DFT-r2SCAN gives a neutral vacant Na site in Pd₃Na₂O₄ (Immm, orthorhombic) (simulation box of 36 atoms) (remark: doubtful: the moment doesn't fit the electron count, so bands are partly filled on this k-mesh) a computed widest gap near the Fermi level of 0.606 eV and a computed gap between filled and empty levels of 0.000 eV. DFT-r2SCAN gives neutral antisite Ge on the Si sublattice (site 2 of 3) in Ge₄Si₃ (I4̄m2, tetragonal) (simulation box of 70 atoms) a mean outward shift of the defect site's first shell of neighbours of 0.038 Å and a largest shift of a host atom of 0.039 Å. rVV10 gives a Pb substitutional on As (next to 3 Se) in As₂SSe₂ (P1̄, triclinic) (1/12 substitution) a substitution energy of -0.24 eV. DFT-PBEsol predicts that neutral C in an interstitial position in AgYMg₂ (F4̄3m, cubic) (simulation box of 32 atoms) has a density of states within about 0.4 eV of the Fermi level of 0.522 states/eV per atom. DFT (LDA) gives neutral antisite Sn on the Ag sublattice in SnAg₃ (P6₃/mmc, hexagonal) (simulation box of 24 atoms) a density of states within about 0.4 eV of the Fermi level of 0.279 states/eV per atom. mTASK gives the (101) Al₄Cu₂Fe surface (I4/mmm, tetragonal) (t_film = 11.5 Å) a computed band gap of 0.00 eV. WC predicts that an Au substitutional on Rh (next to 5 Rh and 7 Ru) in Rh₇Ru₅ (P2/m, monoclinic) (1/14 substitution) (remark: doubtful: it includes the strain energy of another functional's geometry) has a substitution energy of 1.00 eV. DFT-r2SCAN predicts that the (110) YSrO surface (C2/m, monoclinic) (t_film = 7.8 Å) (remark: doubtful: the cells may differ in a second way, such as a distortion that only some of them made, so their differences needn't come from the stated change) has a surface energy of 0.64 J/m². DFT-HSE06 predicts that Cu2BiO4 (I41/a) has a net magnetic moment of 0.14 μB per atom. r2SCAN+D3(BJ)-ATM predicts that a sheet of ZrS₂ (zirconium disulphide) (R3̄m, rhombohedral) (4 layers thick) has a hole mass (harmonic mean over directions) of 1.365 m_e. DFT-PBEsol gives the (100) surface of CaCuAl (Pnma) (14.0 Å film) a surface energy of 1.16 J/m². PET-OMat-S (machine-learned potential) predicts that Ru₂Mn₂ScLuSi₄ (C222, orthorhombic) has a formation energy of -0.71 eV per atom. DFT-HSE06 gives a (110) film of RuV (~13 Å thick, outermost Ru replaced by Pt) a computed band gap of 0.00 eV. DFT-PBEsol gives the (110) Cr₈W surface (I4/mmm, tetragonal) (t_film = 18.2 Å) a computed band gap of 0.00 eV. DFT-HSE06 predicts that Ta₄Te₅Se (Pm, monoclinic) has a computed band gap of 0.00 eV. DFT-HSE06 gives Al₂Ga₃P₅ (C2, monoclinic) a lattice constant a of 12.23 Å, a lattice constant b of 5.470 Å, a lattice constant c of 8.648 Å, a density of 3.393 g/cm³, a mean distance to the nearest neighbour of 2.368 Å and a β of the conventional cell of 135.0 °. rMS-RPBEl predicts that Ga₄In₃P₆As (Cm, monoclinic) has a computed widest gap near the Fermi level of 1.234 eV and a computed gap between filled and empty levels of 1.234 eV. DFT (LDA) gives a neutral Ag-on-Se antisite (3-fold site) in a sheet of AgBSe2 (32-atom cell) (remark: doubtful) an electron affinity of 4.30 eV. AM05 gives La₃NPSb (P2₁/m, monoclinic) (remark: doubtful: it includes the strain energy of another functional's geometry) a formation energy of -1.36 eV per atom. PBEsol+U+SOC gives a Co substitutional on Mg in wurtzite magnesium telluride (1/24 substitution) a net spin moment of the cell of 2.988 μB, a largest spin moment on one atom of 2.503 μB and a largest orbital moment on one atom, in size of 0.196 μB. DFT-r2SCAN gives Au₄Ca₅Ge (P4/mmm, tetragonal) a computed band gap of 0.00 eV. r2SCAN+SOC predicts that the (101̄0) AlZn₂Y₃Mg₃ surface (P6̄2m, hexagonal) (t_film = 6.6 Å) has a density of states within about 0.2 eV of the Fermi level of 0.948 states/eV per atom. DFT-HSE06 predicts that the (110) Ag₂Mn₂AsS₆ surface (C2/m, monoclinic) (t_film = 10.1 Å) (remark: not the ground state) has a computed band gap of 0.00 eV. r2SCAN+SOC predicts that the (11-20) surface of TaWMo4Al2 (R-3m) (11.1 Å film) has a computed band gap of 0.00 eV. DFT-HSE06 gives a neutral vacant P site in IrRuLa₂P₂O₂ (P4̄m2, tetragonal) (simulation box of 32 atoms) a density of states within about 0.4 eV of the Fermi level of 0.118 states/eV per atom. DFT-HSE06 predicts that a Te substitutional on Sb (site 2 of 2) in Al₂Ga₂As₃Sb (Cm, monoclinic) (1/6 substitution) (remark: doubtful) has a computed widest gap near the Fermi level of 0.868 eV. mBEEF predicts that the (110) surface of WMo2Co2 (I4mm) (4.4 Å film) has a density of states within about 0.2 eV of the Fermi level of 0.868 states/eV per atom, a spin polarisation near the Fermi level of -9.51 % and a largest spin moment on one atom of 1.315 μB. vdW-DF3-opt2 predicts that the (010) Zn₂Cu₄Y₃ surface (C2/m, monoclinic) (t_film = 8.5 Å) has a work function of 3.80 eV. N12 gives a Nb substitutional on In in ε-diindium trisulfide (1/12 substitution) (remark: doubtful: the moment doesn't fit the electron count, so bands are partly filled on this k-mesh) a net spin moment of the cell of 0.626 μB and a largest spin moment on one atom of 0.296 μB. WC gives a Hf substitutional on Mg in chalcopyrite magnesium silicon diphosphide (1/10 substitution) (remark: doubtful: the moment doesn't fit the electron count, so bands are partly filled on this k-mesh) a computed widest gap near the Fermi level of 1.186 eV and a computed gap between filled and empty levels of 0.000 eV. As measured, undoped MgSiP2 (chalcopyrite, I-42d) has a band gap of 2.34 eV (UV-vis-NIR transmittance). MACE-MPA-0 (machine-learned potential) predicts that GaZnIrFe₂RuTi₂ (I2₁2₁2₁, orthorhombic) has a volume of 13.6 Å³ per atom. PBEsol+DMFT predicts that a (100) film of Sr2IrO3 (about 7 Å thick (on the ordered crystal's own axes), with Cu for the outermost Ir) (remark: doubtful: the result may have an error that comes from the set-up or the analysis) has a largest lasting moment of a d shell in the paramagnet of 0.056 μB, a largest instantaneous moment of a d shell of 0.339 μB and a mass enhancement of the quasiparticles of 1.020.